Calculations on SnMoS4 (space group P-6m2, No. 187) with PBE+D3(BJ) (remark: doubtful: the cell is unstable against strain in DFT) yield an elastic constant C11 of 184.4 GPa, an elastic constant C12 of 57.78 GPa, an elastic constant C13 of 9.19 GPa, an elastic constant C33 of 50.04 GPa and an elastic constant C44 of -13.29 GPa.

Calculations on Ag6PAs (space group P-6m2, No. 187) with PET-OMAD-S (machine-learned potential) yield an elastic constant C11 of 104.4 GPa, an elastic constant C12 of 114.9 GPa, an elastic constant C13 of 63.46 GPa, an elastic constant C33 of 164.9 GPa and an elastic constant C44 of 8.09 GPa.

With PET-OMat-S (machine-learned potential), we obtain for barium zirconium sulfide (space group P63/mmc, No. 194) an elastic constant C11 of 74.03 GPa, an elastic constant C12 of 30.97 GPa, an elastic constant C13 of 13.17 GPa, an elastic constant C33 of 93.75 GPa and an elastic constant C44 of -9.86 GPa.

With LDA, we obtain for lithium oxide (space group Pn-3m, No. 224) (remark: doubtful: the cell is unstable against strain in DFT) an elastic constant C11 of 51.02 GPa, an elastic constant C12 of 62.81 GPa and an elastic constant C44 of 33.00 GPa.

With SevenNet-0 (machine-learned potential), we obtain for Fe5CoPtMn (space group P4/mmm, No. 123) an elastic constant C11 of 233.7 GPa, an elastic constant C12 of 244.8 GPa, an elastic constant C13 of 156.4 GPa, an elastic constant C33 of 216.9 GPa and an elastic constant C44 of 84.02 GPa.

With PBE, we obtain for Ni2AgSn (space group F-43m) (remark: doubtful: the cell is unstable against strain in DFT) an elastic constant C11 of 116.4 GPa, an elastic constant C12 of 134.0 GPa and an elastic constant C44 of 49.49 GPa.

Calculations on LiMg (space group P4/mmm) with vdW-DF (remark: doubtful: the k-mesh, or the interpolation on it, may be too coarse) yield an elastic constant C11 of 35.38 GPa, an elastic constant C12 of 17.26 GPa, an elastic constant C13 of 19.40 GPa and an elastic constant C33 of 27.76 GPa.

With MACE-MPA-0 (machine-learned potential), we obtain for titanium nitride (same cell size and shape as InN) an elastic constant C11 of 13.36 GPa, an elastic constant C12 of 39.06 GPa and an elastic constant C44 of 80.21 GPa.

Calculations on CeOS (space group F-43m) with PBE (remark: doubtful: the cell is unstable against strain in DFT) yield an elastic constant C11 of 148.8 GPa, an elastic constant C12 of 53.19 GPa and an elastic constant C44 of -288.9 GPa.

Calculations on RuCo2Pd (space group P4/mmm, No. 123) with PET-OMat-S (machine-learned potential) yield an elastic constant C11 of 160.3 GPa, an elastic constant C12 of 212.0 GPa, an elastic constant C13 of 148.7 GPa, an elastic constant C33 of 165.2 GPa, an elastic constant C44 of 104.6 GPa and a highest zone-centre vibration of the computed cell of 219.8 cm⁻¹.

With SevenNet-l3i5 (machine-learned potential), we obtain for PbZn4Se3Te2 (space group R3m) an elastic constant C11 of 63.22 GPa, an elastic constant C12 of 34.71 GPa, an elastic constant C13 of 29.61 GPa, an elastic constant C33 of 71.41 GPa and an elastic constant C44 of -1.82 GPa.

Calculations on YAl4GaN6 (space group P3m1, No. 156) with PET-OMAD-S (machine-learned potential) (remark: doubtful: the cell is unstable against strain in DFT) yield an elastic constant C11 of 296.9 GPa, an elastic constant C12 of 110.2 GPa, an elastic constant C13 of 96.24 GPa, an elastic constant C33 of 314.8 GPa and an elastic constant C44 of -44.97 GPa.

With PET-OMat-S (machine-learned potential), we obtain for Ag2In2Bi (space group P3m1) an elastic constant C11 of 54.18 GPa, an elastic constant C12 of 52.64 GPa, an elastic constant C13 of 42.57 GPa, an elastic constant C33 of 56.18 GPa and an elastic constant C44 of 3.86 GPa.

Calculations on ZrSi5N8 (space group I-4, No. 82) with PET-MAD-S 1.6 (machine-learned potential) yield an elastic constant C11 of 269.1 GPa, an elastic constant C12 of 293.8 GPa, an elastic constant C13 of 189.8 GPa, an elastic constant C33 of 274.3 GPa and an elastic constant C44 of 126.0 GPa.

Calculations on KCoO4 (space group I41/a, No. 88) with PET-OMat-S (machine-learned potential) yield an elastic constant C11 of 28.77 GPa, an elastic constant C12 of 12.27 GPa, an elastic constant C13 of 13.41 GPa, an elastic constant C33 of 33.18 GPa and an elastic constant C44 of -45.79 GPa.

Calculations on Al2LuScO6 (space group P-6m2, No. 187) with PBEsol (remark: doubtful: the cell is unstable against strain in DFT) yield an elastic constant C11 of 220.2 GPa, an elastic constant C12 of 286.8 GPa, an elastic constant C13 of 71.25 GPa, an elastic constant C33 of 265.1 GPa and an elastic constant C44 of 63.03 GPa.

Calculations on lutetium scandate (space group P3m1, No. 156) with PBE (remark: doubtful: the cell is unstable against strain in DFT) yield an elastic constant C11 of 252.9 GPa, an elastic constant C12 of 151.6 GPa, an elastic constant C13 of 101.7 GPa, an elastic constant C33 of 167.2 GPa and an elastic constant C44 of 74.87 GPa.

With PET-OMat-S (machine-learned potential), we obtain for BiGa2N3 (space group P3m1) (remark: doubtful: the cell is unstable against strain in DFT) an elastic constant C11 of 207.9 GPa, an elastic constant C12 of 96.68 GPa, an elastic constant C13 of 44.96 GPa, an elastic constant C33 of 167.7 GPa and an elastic constant C44 of -61.38 GPa.

Calculations on CuBiPCl (space group P3m1, No. 156) with MACE-MPA-0+D3(BJ) (machine-learned potential) (remark: doubtful: it relaxed to a cell whose proportions differ from the given one's by over 8%) yield an elastic constant C11 of 61.84 GPa, an elastic constant C12 of 39.06 GPa, an elastic constant C13 of 33.60 GPa, an elastic constant C33 of 103.0 GPa and an elastic constant C44 of -13.34 GPa.

Calculations on CuSbS2 (space group R3m) with PET-OMat-S (machine-learned potential) yield an elastic constant C11 of 37.70 GPa, an elastic constant C12 of 53.86 GPa, an elastic constant C13 of 59.65 GPa, an elastic constant C33 of 92.12 GPa and an elastic constant C44 of -53.54 GPa.

Calculations on HfMoSi (space group F-43m) with PET-OMat-S (machine-learned potential) yield an elastic constant C11 of 125.8 GPa, an elastic constant C12 of 107.7 GPa and an elastic constant C44 of -18.46 GPa.

With SevenNet-l3i5 (machine-learned potential), we obtain for Pb2CGe (space group R3m, No. 160) an elastic constant C11 of 105.2 GPa, an elastic constant C12 of 18.08 GPa, an elastic constant C13 of -8.81 GPa, an elastic constant C33 of 40.94 GPa and an elastic constant C44 of -1.48 GPa.

With MACE-MPA-0 (machine-learned potential), we obtain for La4Y2O9 (space group R3, No. 146) an elastic constant C11 of 188.7 GPa, an elastic constant C12 of 126.1 GPa, an elastic constant C13 of 77.41 GPa, an elastic constant C33 of 134.2 GPa and an elastic constant C44 of 58.54 GPa.

Calculations on ZnSnO2 (space group I4mm, No. 107) with SevenNet-l3i5+D3(BJ) (machine-learned potential) yield an elastic constant C11 of 97.47 GPa, an elastic constant C12 of 101.4 GPa, an elastic constant C13 of 44.80 GPa, an elastic constant C33 of 118.3 GPa and an elastic constant C44 of 11.07 GPa.

With PET-MAD-S 1.6 (machine-learned potential), we obtain for CuBiCl4 (space group R-3m, No. 166) an elastic constant C11 of 37.10 GPa, an elastic constant C12 of 28.13 GPa, an elastic constant C13 of 27.09 GPa, an elastic constant C33 of 32.98 GPa and an elastic constant C44 of 12.62 GPa.

Calculations on CdPd (space group Pm-3m) with SevenNet-l3i5 (machine-learned potential) yield an elastic constant C11 of 96.78 GPa, an elastic constant C12 of 111.1 GPa and an elastic constant C44 of 36.03 GPa.

Calculations on CdSc2PbO6 (space group P-6m2, No. 187) with MACE-MPA-0 (machine-learned potential) yield an elastic constant C11 of 158.3 GPa, an elastic constant C12 of 189.2 GPa, an elastic constant C13 of 83.57 GPa, an elastic constant C33 of 110.9 GPa and an elastic constant C44 of 34.31 GPa.

Calculations on titanium dioxide (space group Fm-3m, No. 225) (same cell size and shape as ZrO2) with LDA yield an elastic constant C11 of 399.8 GPa, an elastic constant C12 of -18.30 GPa and an elastic constant C44 of -1.77 GPa.

With GFN1-xTB (tight binding), we obtain for Pt (space group Fm-3m) an elastic constant C11 of 194.6 GPa, an elastic constant C12 of 193.6 GPa and an elastic constant C44 of -32.93 GPa. Measurements on it find a C11 of 347 GPa (fcc), a C12 of 250.7 GPa (fcc, 298 K) and a C44 of 76 GPa (fcc).

With SevenNet-0 (machine-learned potential), we obtain for BiSH (space group P4/nmm, No. 129) (remark: doubtful: it relaxed to a cell whose proportions differ from the given one's by over 8%) an elastic constant C11 of 135.9 GPa, an elastic constant C12 of 73.19 GPa, an elastic constant C13 of 92.94 GPa, an elastic constant C33 of 111.1 GPa and an elastic constant C44 of -4.97 GPa.

Calculations on K5AgSe3 (space group P-62m) with PET-MAD-S 1.6 (machine-learned potential) (remark: doubtful: the cell is unstable against strain in DFT) yield an elastic constant C11 of 28.10 GPa, an elastic constant C12 of 24.49 GPa, an elastic constant C13 of -0.81 GPa, an elastic constant C33 of 23.56 GPa and an elastic constant C44 of -2.92 GPa.

With PET-OMAD-S (machine-learned potential), we obtain for bcc potassium an elastic constant C11 of 1.26 GPa, an elastic constant C12 of 6.15 GPa and an elastic constant C44 of 3.11 GPa. Experimentally, K (Im-3m) has a C11 of 3.7 GPa (300 K), a C12 of 3.18 GPa (single crystal, 298 K) and a C44 of 1.9 GPa.